Computed values

| compound | space group | system | functional | remark | highest-frequency Γ mode without LO–TO splitting [cm⁻¹] | lab value |
|---|---|---|---|---|---|---|
| Cd2PbRb2Te4 | #12 | - | GGA-PBEsol | without LO-TO splitting | 161 | - |
| RhFeSrP2 | #119 | - | optB88-vdW | without LO-TO splitting | 377 | - |
| PdHf | #63 | - | GGA-PBEsol | without LO-TO splitting | 180 | - |
| In2TeSe | Cm | - | optB88-vdW | doubtful: it relaxed to a cell whose proportions differ from the given one's by over 8%; without LO-TO splitting | 192 | - |
| Sn2Pd | #225 | - | DFT-LDA | without LO-TO splitting | 146 | - |
| vacancy-ordered double perovskite SnRb2Cl6 | - | uniaxial strain ∥ [001]: +2% | r²SCAN+D3(BJ) | without LO-TO splitting | 313 | SnRb2Cl6 (Fm-3m): highest zone-centre phonon = 318 cm⁻¹ (at room temperature, by Raman spectroscopy, on small crystals) |
| InHCl | #139 | at 6 gigapascals | PET-OMAD-S (machine-learned potential) | without LO-TO splitting | 4008 | - |
| Ga3B4P7 | #119 | (100) biaxial strain, ε = -1% | MACE-MPA-0 (machine-learned potential) | without LO-TO splitting | 518 | - |
| Hf2MoC3 | P-3m1 | - | PET-OMat-S (machine-learned potential) | without LO-TO splitting | 645 | - |
| β-PtO2 | #58 | uniaxial strain ∥ [001]: -3% | r2SCAN meta-GGA | without LO-TO splitting | 711 | unstrained PtO2 (α, P-3m1): highest zone-centre phonon = 560 cm⁻¹ (Eg, highest of Raman-active modes only, Raman scattering) |
| K2SCl6 | #12 | - | GGA-PBEsol | without LO-TO splitting | 359 | - |
| RuNiPd8V2 | #12 | - | r2SCAN meta-GGA | without LO-TO splitting | 241 | - |
| SnCdCl6 | #148 | - | SevenNet-l3i5 (machine-learned potential) | without LO-TO splitting | 284 | - |
| TiSrSb | #139 | (110) biaxial strain, ε = +1% | GGA-PBEsol | without LO-TO splitting | 222 | - |
| MoW3S5Se3 | #156 | - | GFN1-xTB (tight binding) | doubtful: it relaxed to a cell whose proportions differ from the given one's by over 8%; without LO-TO splitting | 423 | - |
| TiHf2N | #194 | - | SevenNet-0 (machine-learned potential) | without LO-TO splitting | 484 | - |
| Zn3BeS4 | #215 | - | PET-OMat-S (machine-learned potential) | without LO-TO splitting | 482 | - |
| B4NPAs2 | #6 | - | GGA-PBEsol | without LO-TO splitting | 871 | - |
| anti-ThCr2Si2-type BiEr2O2 | - | - | SevenNet-0 (machine-learned potential) | without LO-TO splitting | 412 | - |
| Mg2Ca2Sr2AsP3 | #8 | applied [001]–[010] shear of +1.5% | HSE06 hybrid DFT | without LO-TO splitting | 344 | - |
| Al3Fe5 | #229 | - | r2SCAN meta-GGA | without LO-TO splitting | 376 | - |
| In8P5Sb3 | #6 | - | GGA-PBEsol | without LO-TO splitting | 318 | - |
| Al2AuZr | #123 | - | optB88-vdW | without LO-TO splitting | 303 | - |
| MgSn2ZnSe4 | P-42m | - | PET-OMat-S (machine-learned potential) | without LO-TO splitting | 236 | - |
| WO3 | #113 | -2.25% biaxial strain parallel to (100), zero out-of-plane strain | HSE06 hybrid DFT | without LO-TO splitting | 1094 | - |
| Cu2NiW | #99 | - | GGA-PBEsol | without LO-TO splitting | 269 | - |
| AlRh2Mg | #123 | - | MACE-MPA-0 (machine-learned potential) | without LO-TO splitting | 325 | - |
| TiS | #194 | - | HSE06 hybrid DFT | without LO-TO splitting | 355 | - |
| YHfZr2 | Cmmm | - | GGA-PBEsol | without LO-TO splitting | 172 | - |
| Mn7S3Te4 | #44 | - | MACE-MPA-0 (machine-learned potential) | not the ground state; without LO-TO splitting | 278 | - |
| Al8As7Sb | #115 | - | GGA-PBEsol | without LO-TO splitting | 383 | - |
| AgLa2Si | #47 | - | MACE-MPA-0 (machine-learned potential) | doubtful: it relaxed to a cell whose proportions differ from the given one's by over 8%; without LO-TO splitting | 172 | - |